Computed values

We ran DFT-LDA on TiZrS4 (space group P3m1) and found that its cell volume per atom is 19.6 Å³ per atom.

When BSbO4 (space group I-4) is calculated with DFT-LDA, the cell volume per atom is 12.6 Å³ per atom.

When cubic ScRuZn2 (space group Fm-3m) is calculated with GGA-PBE, the cell volume per atom is 15.5 Å³ per atom.

We ran rigid-ion Morse (force field) on orthorhombic Ba2ZrTiO6 (space group Amm2) (under biaxial strain of +1.5% in the (001) plane) (remark: doubtful) and found that its cell volume per atom is 14.1 Å³ per atom.

We ran PBE+D3(BJ) on trigonal Pt3TeSe5 (space group P3m1) (under biaxial strain of +1.5% in the (0001) plane) and found that its cell volume per atom is 20.6 Å³ per atom.

We ran GGA-PBE on Sn2Ge3 (space group R-3m) (-1.6% biaxial strain in the (0001) plane) and found that its cell volume per atom is 28.1 Å³ per atom.

We ran PET-MAD-S 1.6 (machine-learned potential) on antiperovskite La3InN and found that its cell volume per atom is 26.6 Å³ per atom. In experiments on La3InN (Pm-3m), the volume is 26.96 Å³/atom (diffraction).

We ran DFT-LDA on orthorhombic In4PAs2Sb (space group Pmm2) (under biaxial strain of -2.4% in the (001) plane) and found that its cell volume per atom is 27.7 Å³ per atom.

We ran r2SCAN meta-GGA on D019 Ti3Al (uniaxially strained by +1% along [0001]) and found that its cell volume per atom is 16.6 Å³ per atom. When unstrained Ti3Al (P63/mmc) is measured, the volume is 16.72 Å³/atom (300 K, diffraction).

When B2 NiSi (space group Pm-3m) is calculated with DFT-LDA, the cell volume per atom is 10.8 Å³ per atom. Experiment gives NiSi (Pnma) a volume of 12.15 Å³/atom (diffraction).

When rhombohedral Ga3AlPAs3 (space group R3m) (under biaxial strain of -1% in the (0001) plane) is calculated with GGA-PBEsol, the cell volume per atom is 21.7 Å³ per atom.

We ran EAM (force field) on PtCu2 (space group P-3m1) and found that its cell volume per atom is 12.4 Å³ per atom.

We ran Stillinger-Weber (force field) on rhombohedral CdZn4S4Se (space group R3m) (uniaxially strained by -2.4% along [11-20]) and found that its cell volume per atom is 21.2 Å³ per atom.

We ran MACE-MPA-0 (machine-learned potential) on cubic K2ReBr6 (space group Fm-3m) (under biaxial strain of -1% in the (111) plane) (remark: not the ground state) and found that its cell volume per atom is 33.8 Å³ per atom. When unstrained K2ReBr6 (Fm-3m) is measured, the volume is 31.65 Å³/atom (diffraction).

We ran PBE+D3(BJ) on orthorhombic TaNbW2Se8 (space group Pmm2) and found that its cell volume per atom is 20.5 Å³ per atom.

When monoclinic SnPtS4 (space group P2/m) is calculated with r2SCAN+D3(BJ), the cell volume per atom is 20.8 Å³ per atom.